* Li2MnCl4 [I4/mmm]: r2SCAN+U+rVV10 formation energy from the elements -1.9 eV/atom
* triclinic LiV2F7 [P-1, triclinic]: r2SCAN V/N 11 Å³/atom
* tetragonal CsAgBr2 [P4/nmm, tetragonal]: r2SCAN+rVV10 total magnetic moment per atom 0.0 Bohr magnetons per atom
* tetragonal KCuCrF6 [I-4m2, tetragonal]: r2SCAN V/N 14 Å³/atom; vs experimental value: KCuCrF6 (P21/c): volume = 13.50 Å³/atom (diffraction)
* tetragonal BiOBr [P4/nmm]: r2SCAN+rVV10 calculated minimum vertical gap of the isolated monolayer minus its band gap 0.56 eV, depth of the highest occupied state below the vacuum level in an isolated layer 7.56 eV, vacuum level offset ΔE_vac between the two sides of an isolated layer 0.00 eV, calculated bandgap difference ΔEg (isolated layer minus bulk crystal) 0.34 eV, areal magnetization of an isolated monolayer 0 μB per nm²
* monoclinic Tl2Hg2CdTe4 [C2, monoclinic]: PBEsol formation energy from the elements -0.2 eV/atom
* tetragonal cadmium diarsenide [I4_122, tetragonal]: r2SCAN+rVV10 density ρ 5.83 g/cm³, energy relative to competing phases -25 meV per atom, cohesive energy 2.62 eV/atom; vs experimental value: density = 5.64 g/cm³ (tetragonal)
* orthorhombic BaMgZn [Pnma, orthorhombic]: PBE shear modulus of elasticity 8 GPa, Young's modulus of elasticity 21 GPa
* MoB [I41/amd]: r2SCAN shear modulus of elasticity 217 GPa, Young's modulus of elasticity 532 GPa; vs experimental value: Young's modulus = 345 GPa (α, 298 K)
* D03-type vanadium-gallium: r2SCAN density ρ 6.62 g/cm³, energy relative to competing phases -53 meV per atom, cohesive energy 4.49 eV/atom; vs experimental value: V3Ga (Pm-3n): density = 6.64 g/cm³ (x-ray lattice parameters)
* EuCo2Si2 [I4/mmm]: r2SCAN density ρ 7.09 g/cm³, energy relative to competing phases -75 meV per atom, cohesive energy 4.77 eV/atom, total density of states (TDOS) at EF 0.68 per eV per atom
* rhombohedral La3Ir7B2 [R-3m, rhombohedral]: PBE formation energy from the elements -0.7 eV/atom
* cubic Ca3Cr2Si3O12 [Ia-3d, cubic]: r2SCAN+U shear modulus of elasticity 95.5 GPa, Young's modulus of elasticity 239 GPa; vs experimental value: shear modulus = 92 GPa (uvarovite garnet)
* double perovskite Ca3ReO6: r2SCAN calculated minimum direct energy gap 0.25 eV
* RbLiCd3S4 [Cm]: r2SCAN density ρ 4.12 g/cm³, energy relative to competing phases 23 meV per atom, cohesive energy 2.95 eV/atom
* MnVO4 [P2/c]: r2SCAN total magnetic moment per atom 0.7 Bohr magnetons per atom
* monoclinic Rb7V2Cl11 [C2/m, monoclinic]: r2SCAN+U density ρ 3.10 g/cm³, energy relative to competing phases 45 meV per atom
* wurtzite-stannite copper zinc silicon selenide: HSEsol V/N 21 Å³/atom
* NaBeH3 [P212121]: HSE06 calculated minimum direct energy gap 6.50 eV
* cubic KRuBr6 [F-43m, cubic]: r2SCAN formation energy from the elements -0.7 eV/atom
* Cs2SiAs2 [Ibam]: r2SCAN+rVV10 formation energy from the elements -0.6 eV/atom
* Cs2AgH [R-3m]: r2SCAN+rVV10 total magnetic moment per atom 0.0 Bohr magnetons per atom
* rhombohedral Pa2OsAs [R-3m, rhombohedral]: PBEsol, fully quasi-harmonic PBEsol orientation-averaged coefficient of linear thermal expansion α at 300 K in the full quasiharmonic approximation 6.8 ×10⁻⁶ K⁻¹
* Fe3ThN4 [I-42m]: r2SCAN formation energy from the elements -0.6 eV/atom